HSE06 predicts that B2 La1 Ru2 (#139) has a volume of 16 Å³ per atom. vdW-DF2 predicts that Cu1 Li1 Pd6 Pt4 (#139) has a volume of 16 Å³ per atom. HSEsol gives Co3Al2B2 (Cmmm) a volume of 9 Å³ per atom. HISS gives Se5 Sn4 Sr1 (#71) a volume of 28 Å³ per atom. vdW-DF-cx predicts that Se2 Sn1 (#166) (at 1.5 GPa) has a volume of 26 Å³ per atom. When Se2 Sn1 (P-3m1) at ambient pressure is measured, the volume is 25.74 Å³/atom (diffraction). HISS+SOC gives Au2 La1 Si2 (#139) a volume of 19 Å³ per atom. As measured, Au2 La1 Si2 (I4/mmm) has a volume of 19.15 Å³/atom (diffraction). PBEsol predicts that K2SnSe3 (P-1) (-1.5% biaxial strain in the (001) plane) has a volume of 32 Å³ per atom. PET-OMAD-S (machine-learned potential) predicts that Al1 Hf2 Si2 (#12) has a volume of 16 Å³ per atom. optB88-vdW predicts that Al1 Nb2 Ru3 (#65) has a volume of 15 Å³ per atom. r2SCAN predicts that Co1 Ir3 Sb4 Te4 (#146) (+1.2% biaxial strain in the (0001) plane) has a volume of 22 Å³ per atom. optB88-vdW predicts that Pb3 Sn1 Te4 (#221) has a volume of 36 Å³ per atom. PBEsol predicts that Ag1 La1 Sn1 Sr1 (#216) has a volume of 29 Å³ per atom. PBEsol gives C1 Hf3 N2 (#139) a volume of 12 Å³ per atom. LDA gives L10 PdCu a volume of 13 Å³ per atom. In experiments on PdCu (Pm-3m), the volume is 13.34 Å³/atom (diffraction). PBEsol gives Ge2 Ir1 (#140) a volume of 16 Å³ per atom. HSE06 gives Hg1 Pb2 S1 Te2 (#44) a volume of 30 Å³ per atom.